[r2SCAN] BaTeS2 [P-421m]: a-axis lattice constant = 7.338 angstrom, cell length c = 4.099 angstrom, mass per unit volume = 4.952 g/cc, average nearest-neighbor distance = 2.659 angstrom, closest atom–atom distance = 2.431 angstrom
[HSEsol] ilmenite TiMgO3, (0001) surface plane, 13.9 Å thick film: ionization energy = 6.80 eV
[PET-OMat-S+D3(BJ) (machine-learned potential)] Al5Ga3Te2Se3S3 [P3m1]: enthalpy of formation = -0.56 eV/atom
[PBE+D3(BJ)] Ga2AlLi3S6 [C2, monoclinic], two-dimensional structure, 2 ML: cleavage energy = 0.36 J/m^2
[PBE+D3(BJ)] BiSb3Te6 [Cm]: average interlayer spacing = 6.205 angstrom
[r2SCAN] zinc blende TaC, (110) surface plane, 6.7 Å thick film (remark: doubtful: it includes the strain energy of another functional's geometry): specific surface energy = 2.36 J/m^2 [measured: TaC (phase not stated): mean surface energy = 1.29 J/m² (1373 K)]
[HSE06@PBE] ZnCdSSe [R3m, rhombohedral], (11-20) surface plane, 8.2 Å thick film: calculated E_gap = 2.55 eV [measured: Cd0.5Zn0.5S0.5Se0.5 (wurtzite, P63mc): band gap = 2.45 eV (film, 300 K, optical transmission)]
[PET-MAD-S 1.6+D3(BJ) (machine-learned potential)] Mo2S3Se [P21/m, monoclinic], two-dimensional structure, 1L: enthalpy of formation = -0.91 eV/atom